Calculated properties

LaCo₉Pt₂ in P4/mbm, #127 by PBE => highest spin magnetic moment among all atomic sites 1.680 Bohr magnetons
ordered MnZr₀.₅Ti₀.₅O₃ in R3, #146, +2.4% biaxial strain in the (0001) plane by mBJ (remark: not the ground state) => highest spin magnetic moment among all atomic sites 4.597 Bohr magnetons
FeF₃ (ferric fluoride) in Pm3̄m, #221, +1.6% biaxial strain in the (001) plane, other dimensions held by r²SCAN => highest spin magnetic moment among all atomic sites 4.353 Bohr magnetons, E(ε) − E(0) 5.765 meV per atom, direction-averaged in-plane stress σip (positive for tension) 4.492 GPa; vs measured: unstrained FeF3 (pyrochlore, Fd-3m): ordered moment = 3.32 μB (for Fe, neutron diffraction)
VSnSe₄ in P2/m, #10 by HSEsol => highest spin magnetic moment among all atomic sites 1.583 Bohr magnetons
Gd2NiGa10 in I4/mmm by PBE+U => highest spin magnetic moment among all atomic sites 6.930 Bohr magnetons
Ba4Co3F14 in P-62m by r²SCAN => highest spin magnetic moment among all atomic sites 2.730 Bohr magnetons
ordered K₀.₅Rb₁.₅NiO₂ in Amm2, #38 by PBE => highest spin magnetic moment among all atomic sites 1.181 Bohr magnetons
SrMn₂As₂ in P3̄m1, #164, +1.6% biaxial strain in the (0001) plane, other dimensions held by PBE => highest spin magnetic moment among all atomic sites 3.667 Bohr magnetons, E(ε) − E(0) 3.369 meV per atom, direction-averaged in-plane stress σip (positive for tension) 1.829 GPa; vs measured: SrMn2As2 (P-3m1): ordered moment = 3.6 μB (for Mn, give or take 0.2, at 5 K, by neutron diffraction, on a single crystal)